Calculated properties

formula, space group, method, result, observed
CoS4, "Pmmn, no. 59", "the learned potential PET-OMATPES, at its own relaxed structure and not DFT's", MLIP-relaxed volume 19.35 Å³ per atom; MLIP formation energy of the MLIP-relaxed structure -0.235 eV/atom; energy above hull after MLIP-only relaxation 38 meV atom⁻¹, -
RbCd4S4Cl, "P3m1, no. 156", DFT-r2SCAN, magnetic moment 0.0 μB per atom, -
MgSn2F6, "C2/c, no. 15", DFT-PBE, theoretical density 3.22 g/cm^3; signed distance to the hull of all other phases (positive above) 15 meV atom⁻¹; cohesive energy 4.31 eV/atom, -
bismuth orthotantalate (BiTaO4), "C2/c, no. 15", DFT-r2SCAN, V/N 13 Å³ per atom, BiTaO4 (Pnna): volume 13.72 Å³/atom (diffraction)